Calculated properties

HSE06 predicts that InGa3PSb3 in Cm has a DOS near EF (about ±0.2 eV) of 0.359 states/eV per atom.
PET-OMat-S (machine-learned potential) gives intermetallic VCu₂Al in #225 (remark: without LO-TO splitting) a highest phonon wavenumber at q = 0 (without LO–TO splitting) of 281 1/cm.
PBEsol predicts that SrPbFeNbO₆ in #216 (remark: not the ground state) has a total magnetic moment per atom of 0.47 Bohr magnetons per atom.
PBEsol+SOC predicts that ZnSbAs₂ in #8 has a DOS near EF (about ±0.2 eV) of 0.373 states/eV per atom.
PBEsol predicts that the rubidium silver selenide RbAgSe in #129 has a calculated bandgap energy of 0.38 eV.
PBEsol predicts that intermetallic BaCaMg in #129 has a lowest ω_opt(Γ) (< 0 if imaginary) of 41.31 1/cm, a basal-plane resistivity due to electron-phonon scattering at 300 K of 35.99 micro-ohm cm, an e-ph resistivity at 300 K (I ∥ c) of 72.10 micro-ohm cm, an electron-phonon mass enhancement parameter λ of 0.336 and an electron mean free path at 300 K of 5.697 nm.
r2SCAN gives CuSnBi in F-43m a lowest ω_opt(Γ) (< 0 if imaginary) of 73.10 1/cm.
PBEsol predicts that the vanadium tungsten carbide V₅WC₃ in #156 has a volume of 10.9 Å^3/atom.
vdW-DF2 predicts that intermetallic Zr₂RuIn in #123 (16 GPa) has a DOS near EF (about ±0.2 eV) of 0.883 states/eV per atom and an average Fermi velocity of 2.551 10⁵ m/s.
PBEsol gives ScTaO4 in C2/m a θD from the mean sound velocity of 429.0 K.
PBEsol predicts that LaSF in #62 has a lowest ω_opt(Γ) (< 0 if imaginary) of 45.15 1/cm, a lattice thermal conductivity (κxx + κyy + κzz)/3 at 300 K of 5.211 W/(m K) and a mean phonon thermal conductivity κph at 300 K, excluding phonon-isotope scattering of 5.215 W/(m K).
r²SCAN+rVV10 predicts that MnCN₂ in #166 has an E_f of -0.37 eV per atom.
TM predicts that the yttrium tungsten nitride YWN₃ in #161 (10 GPa) has a volume of 11.6 Å^3/atom.
MACE-MPA-0 (machine-learned potential) gives SnSi₆C₂Ge₅ in #160 (remark: without LO-TO splitting) a highest phonon wavenumber at q = 0 (without LO–TO splitting) of 636 1/cm.
PBEsol predicts that CdZn₂HgSe₃Te in #8 has an E_f of -0.44 eV per atom.
PBEsol gives Zn₄Sn₃GeN₈ in #1 (10 GPa) a lowest ω_opt(Γ) (< 0 if imaginary) of 95.73 1/cm.
r2SCAN predicts that TiWGeSi3 in P4mm has a bulk resistivity at room temperature of 17.4 micro-ohm cm.
HSE06 gives the beryllium cadmium sulfide BeCd₂S₃ in #36 a calculated bandgap energy of 3.12 eV.
LDA gives hcp Co (ε_[11̄00] = +2%, uniaxial) (remark: doubtful) an average Fermi velocity of 3.595 10⁵ m/s.
HSEsol predicts that HfZr3Se6Te2 in P3m1 (+1.5% biaxial strain in the (0001) plane) has a calculated bandgap energy of 0.15 eV.
Experimentally, unstrained GaTe (C2/m) has a volume of 29.94 Å³/atom (diffraction). r2SCAN predicts that rock-salt GaTe in #225 (ε_[111] = -1%, uniaxial) has a volume of 25.1 Å^3/atom.
PBEsol gives In₂Al₅As₆Sb in #160 ((0001) biaxial strain, ε = -1.5%) a calculated bandgap energy of 0.00 eV.
r2SCAN predicts that intermetallic Y₂NiGa in #123 has a DOS near EF (about ±0.2 eV) of 0.533 states/eV per atom, a free-carrier plasma energy averaged over all directions of 3.821 eV, an intraband plasma frequency ωp (E ∥ ab) of 4.277 eV, a Drude plasma energy ħω_p along the c axis of 2.684 eV, a bulk resistivity × MFP, directional mean of 16.33 10⁻¹⁶ Ω m² and a basal-plane ρλ of 13.58 10⁻¹⁶ Ω m².
r2SCAN gives Li5YO4 in C2/m a crystallographic density Dx of 2.810 g cm⁻³, a mean nearest-neighbour (NN) spacing of 1.968 angstrom, a cell length a of 4.686 angstrom, a lattice constant b of 10.30 angstrom, a lattice parameter c of 4.636 angstrom and a β (conventional cell) of 97.66 degrees.